Simulation summary

| Compound | Space group | System | Functional | Remark | Result | expt. |
|---|---|---|---|---|---|---|
| Mg3Cd3S4Se2 | Cm | +2.25% shear strain between [010] and [001] | DFT (PBEsol) | - | calculated min. direct gap 0.575 eV | - |
| In$_{2}$PBr | Pmn2$_{1}$ | - | r2SCAN+rVV10 | - | calculated min. direct gap 1.214 eV | - |
| CoSi | Fm-3m | - | DFT (PBE) | doubtful: it includes the strain energy of another functional's geometry | ΔH$_{f}$ 0.11 eV/atom | CoSi (P213): formation enthalpy = -100 kJ/mol (298 K) |
| ZrSnS$_{3}$Se | P3m1 | +0.75% biaxial strain in the (0001) plane | rev-vdW-DF2 | - | cell volume per atom 23.9 Å³/atom | - |
| AgBiPBr | Pm | at 1.5 GPa | LAK | - | electronic density of states near the Fermi level (within about 0.2 eV) 0.234 states/eV per atom | - |
| PbTaO$_{3}$ | Pm-3m | at 20 GPa | DFT (r2SCAN) | - | unit-cell edge length a 3.945 angstrom; D$_{calc}$ 11.79 g/cm³; ⟨d$_{NN}$⟩ 2.136 angstrom; average distance from the Ta site to its 6 nearest neighbors 1.973 angstrom | - |
| Pb$_{2}$HgB$_{2}$O$_{6}$ | R-3m | - | DFT (r2SCAN) | - | average electron effective mass 0.42 m₀ | - |
| SbVSe$_{4}$ | - | 2D form, on the lattice of SbNbSe4 | PBE+rVV10L | - | net spin moment 0.08 Bohr magnetons per atom | - |
| Hf$_{2}$GeSiO$_{8}$ | Cmm2 | - | DFT (PBEsol) | - | average electron effective mass 0.63 m₀ | - |
| tetradymite-type Bi2SeTe2 | R-3m | - | DFT-LDA | doubtful: it includes the strain energy of another functional's geometry | energy difference ΔE with respect to the Cm phase -110.7 meV per atom | - |
| HfO2 | C2/m | +0.8% biaxial strain in the (100) plane | DFT (r2SCAN) | - | cell volume per atom 14.4 Å³/atom | unstrained HfO2 (P21/c): volume = 11.53 Å³/atom (diffraction) |
| AlB2N3 | Amm2 | at 2 GPa | HSE06@PBE | - | calculated bandgap 3.66 eV | - |
| KNbO3 | Amm2 | - | HSE06@PBE | - | calculated bandgap 3.81 eV | - |
| K3InCl6 | Fm-3m | at 3 GPa | LAK | doubtful | harmonic mean of the directional hole effective masses 1.812 m₀ | - |
| B2 LiMg | Pm-3m | - | r2SCAN+D3(BJ) | - | electronic density of states near the Fermi level (within about 0.2 eV) 0.381 states/eV per atom; ⟨v$_{F}$⟩ 9.976 10⁵ m/s; modulus of rigidity (Hill average) 18.85 GPa; E$_{Hill}$ 46.13 GPa; C11 39.26 GPa; C12 22.06 GPa | - |
| Mn$_{4}$Se$_{3}$Te | - | 2D form, +0.75% uniaxial strain along a shortest lattice vector | DFT (PBEsol) | - | unit-cell edge length a 3.658 angstrom; unit cell dimension b 6.952 angstrom; ⟨d$_{NN}$⟩ 2.362 angstrom; vertical distance between the top and bottom atoms 3.322 angstrom; smallest first-neighbour distance of selenium 2.333 angstrom; maximum distance from Se to its first-shell neighbors 2.368 angstrom | - |